{"compound": "Sn₄S₅Te₃", "space_group": "P3m1, No. 156", "method": "rev-vdW-DF2", "V/N [Å3/atom]": 26}
{"compound": "IrRu₇", "space_group": "Fm3̄m, No. 225", "method": "DFT (PBEsol)", "V/N [Å3/atom]": 13}
{"compound": "MgZr₂Pt₉", "space_group": "P4/mmm, No. 123", "method": "PET-MAD-S 1.6 (machine-learned potential)", "V/N [Å3/atom]": 16}
{"compound": "Ru₄Pt₂NiAl₇", "space_group": "C2/m, No. 12", "method": "DFT (PBEsol)", "V/N [Å3/atom]": 13}
{"compound": "Ta₂Co₂Ag", "space_group": "P4/mbm, No. 127", "method": "hybrid DFT (HSE06)", "elastic tensor component C33 [GPa]": 422.4, "elastic tensor component C44 [GPa]": 99.76, "Hill-averaged Poisson ratio": 0.298, "polycrystalline longitudinal sound velocity [km/s]": 5.084, "aggregate shear-wave velocity VS [km/s]": 2.728, "θD^el [K]": 371.9}
{"compound": "Nd2CuO4", "space_group": "I4/mmm", "method": "DFT (PBEsol)", "V/N [Å3/atom]": 13, "measured": "volume = 13.53 Å³/atom (diffraction)"}
{"compound": "Au₄CuIn", "space_group": "F4̄3m, No. 216", "method": "DFT (PBEsol)", "ΔHf [eV/atom]": 0.1}
{"compound": "VNi₆Ge₆", "space_group": "P6/mmm, No. 191", "system": "using the HfNi₆Ge₆ cell parameters", "method": "MACE-MPA-0 (machine-learned potential)", "bulk modulus [GPa]": 118}